Simulation summary

Calculations on orthorhombic Cs3TlPoS (Pmn2_1) with optB86b-vdW yield a V/N of 43.4 A^3/atom.
Calculations on tetragonal ThPb (P4/mmm) with r²SCAN yield a V/N of 30.1 A^3/atom. Experiment gives ThPb (I41/amd) a volume of 29.15 Å³/atom (diffraction).
Calculations on tetragonal MoNTe (P4/nmm) with r2SCAN+rVV10 yield a V/N of 17.8 A^3/atom.
With r²SCAN, we obtain for orthorhombic RbKVO3 (Cmcm) a V/N of 17.1 A^3/atom.
With r2SCAN+rVV10, we obtain for orthorhombic silver(I) tungstate (Fddd) a V/N of 15.1 A^3/atom.
With PBE, we obtain for cubic Cs2NaLaH6 (Fm-3m) a V/N of 21.9 A^3/atom.
With r2SCAN+U, we obtain for monoclinic V4O4(OH) (Cm) a V/N of 9.4 A^3/atom.
Calculations on hexagonal BaAgP (P6_3/mmc) with HSE06 yield a V/N of 26.2 A^3/atom. Measurements on it find a volume of 25.76 Å³/atom (diffraction).
Calculations on orthorhombic hafnium germanate (Cmcm) with PBE yield a V/N of 13.5 A^3/atom. As measured, HfGeO4 (I41/a) has a volume of 10.34 Å³/atom (diffraction).
Calculations on ZnHfNb2O8 (P2) with r²SCAN yield a V/N of 11.6 A^3/atom.
With r²SCAN, we obtain for tetragonal K3Mn2AuO4 (P4/mmm) a V/N of 16.9 A^3/atom.
Calculations on triclinic Ca5Fe3O12 (P-1) with r2SCAN+U yield a V/N of 11.4 A^3/atom.
Calculations on cubic AcB6 (Pm-3m) (NSP calculation) with PBE yield a V/N of 10.6 A^3/atom.
With r²SCAN, we obtain for trigonal SrCa5Sn3 (P3m1) a V/N of 37.0 A^3/atom.
With r2SCAN+U, we obtain for monoclinic Li5Mn4O10 (C2) a V/N of 8.9 A^3/atom.
With HSE06+D3, we obtain for cubic thallium(I) iodide (Pm-3m) a V/N of 35.5 A^3/atom. In experiments on it, the volume is 36.99 Å³/atom (diffraction).
Calculations on samarium orthoaluminate perovskite with PBE yield a V/N of 10.8 A^3/atom. Experimentally, it has a volume of 10.46 Å³/atom (diffraction).
Calculations on triclinic CuCo(CO3)2 (P-1) with r²SCAN yield a V/N of 9.3 A^3/atom.
With r2SCAN+rVV10, we obtain for tetragonal magnesium iodide (I-42d) a V/N of 40.1 A^3/atom. As measured, MgI2 (P-3m1) has a volume of 34.18 Å³/atom (150 K, diffraction).
With r²SCAN, we obtain for rhombohedral KMnInS3 (R3m) a V/N of 23.1 A^3/atom.
Calculations on SbF5 (Cmc21) with r2SCAN+U yield a V/N of 16.7 A^3/atom.
With PBE, we obtain for tetragonal holmium tetraboride (P4/mbm) a V/N of 10.1 A^3/atom.
Calculations on triclinic Mn5Cl12 (P-1) with r2SCAN+U yield a V/N of 23.1 A^3/atom.
Calculations on orthorhombic ordered Ba0.5Sr0.5RuO3 (Pmma) with r²SCAN yield a V/N of 12.6 A^3/atom.